Computed values

[MACE-MPA-0 (machine-learned potential)] orthorhombic NaLaZr2O6 (Cmmm, orthorhombic): K0 = 149 GPa
[MACE-MPA-0 (machine-learned potential)] monoclinic zinc metasilicate (Cm, monoclinic) (remark: doubtful: it relaxed to a cell whose proportions differ from the given one's by over 8%): mean atomic volume = 11 Å^3/atom; vs measured: ZnSiO3 (C2/c): volume 11.05 Å³/atom (diffraction)
[GGA-PBE] vacancy-ordered double perovskite cesium hexachlorostannate(IV): polycrystalline Poisson's ratio ν (Hill average) = 0.279, polycrystalline P-wave velocity = 2.138 km s⁻¹, speed of sound (shear waves, polycrystal) = 1.183 km s⁻¹, Debye temperature ΘD from the average sound velocity = 120.7 K
[PET-OMAD-S (machine-learned potential)] tetragonal Ag5FCl4 (I4/mmm, tetragonal), under biaxial strain of +3% in the (100) plane: mean atomic volume = 21 Å^3/atom
[MACE-MPA-0 (machine-learned potential)] TaSe2, sheet, +1.5% uniaxial strain along a shortest lattice vector (remark: without LO-TO splitting): maximum zone-center phonon frequency (no LO-TO splitting) = 245 1/cm
[GGA-PBE] O3-type sodium cobalt oxide: cell length a = 2.928 Å, cell length c = 15.60 Å, crystallographic density Dx = 4.900 g cm⁻³, average nearest-neighbour interatomic distance = 2.050 Å, minimum first-shell coordination distance d_min of O = 1.953 Å, maximum distance from O to its first-shell neighbors = 1.953 Å; vs measured: a = 2.88, c = 15.58 Å (rhombohedral, ABCABC oxygen packing, powder)
[LDA] orthorhombic InGaAl2N4 (Pmm2, orthorhombic): E_form = -1.1 eV per atom
[GFN1-xTB (tight binding)] rhombohedral B6N5P (R32, rhombohedral): average electron effective mass = 0.97 m_e
[PBE+D3(BJ)] tetragonal potassium hexachloroniobate(V) (I-4m2, tetragonal): mean atomic volume = 30 Å^3/atom
[GGA-PBE] tetragonal SrPbSn2O6 (I-42m, tetragonal), ε_[001] = +2%, uniaxial: mean strain normal to the load axis = -0.612 %
[PET-MAD-S 1.6 (machine-learned potential)] KScPb2O6 (Amm2), at 10 GPa: mean atomic volume = 14 Å^3/atom
[MACE-MPA-0 (machine-learned potential)] tetragonal WSi2 (I4/mmm), -3% uniaxial strain along [100]: frequency of the lowest Γ-point optical mode (negative values denote imaginary frequencies) = 248.7 1/cm
[GGA-PBE] trigonal ordered Ga0.5Al0.5N (P3m1, trigonal), under biaxial strain of +2% in the (0001) plane: mean atomic volume = 12 Å^3/atom
[r2SCAN+D3(BJ)] hexagonal bismuth(III) bromide (P6_322, hexagonal), (0001)-plane biaxial strain: -4.5%, cell clamped out of plane: average nearest-neighbour interatomic distance = 2.820 Å, minimum first-shell coordination distance d_min of Bi = 2.820 Å, maximum distance from Bi to its first-shell neighbors = 2.820 Å
[GGA-PBEsol] Mn2FeCo (Immm), +2.4% biaxial strain in the (001) plane: mean atomic volume = 11 Å^3/atom
[PET-OMat-S (machine-learned potential)] orthorhombic lithium ferrophosphate (Pnma, orthorhombic): mean atomic volume = 11 Å^3/atom; vs measured: volume 10.41 Å³/atom (diffraction)
[WC] cubic titanium(III) nitride (Fm-3m, cubic), constrained to the ZrN lattice: near-Fermi-level density of states (DOS, window half-width ≈ 0.2 eV) = 0.579 states/eV per atom, mean magnitude of the group velocity on the Fermi surface = 5.520 10⁵ m/s
[GGA-PBE] CaSc2Si2 (P4mm): theoretical E_gap = 0.2 eV
[GGA-PBEsol] GeBiSbS4, 2D sheet, biaxial strain ε∥ = +2%: ΔE vs. the undeformed cell = 5.761 meV per atom, average in-plane stress (tensile positive) = 2.583 N/m
[BLYP] rhombohedral PbZnSSe (R3m, rhombohedral) (remark: without LO-TO splitting): maximum zone-center phonon frequency (no LO-TO splitting) = 298 1/cm
[PBE0] Pb2SnTiO6 (P4/mmm): theoretical E_gap = 3.8 eV
[PET-OMat-S+D3(BJ) (machine-learned potential)] rhombohedral In2Ga2P3As (R3m, rhombohedral), under biaxial strain of -1.5% in the (0001) plane: ΔE vs. the undeformed cell = 4.873 meV per atom, average in-plane normal stress (+ tensile, − compressive) = -2.194 GPa
[GFN1-xTB (tight binding)] anatase titanium(IV) oxide, under biaxial strain of -0.5% in the (110) plane: mean atomic volume = 10 Å^3/atom; vs measured: unstrained TiO2 (I41/amd): volume 11.35 Å³/atom (298 K, diffraction)
[AM05] tetragonal ordered In0.5Al0.5N (I-42d, tetragonal) (remark: doubtful: it includes the strain energy of another functional's geometry): energy relative to the Cm phase = -41.00 meV per atom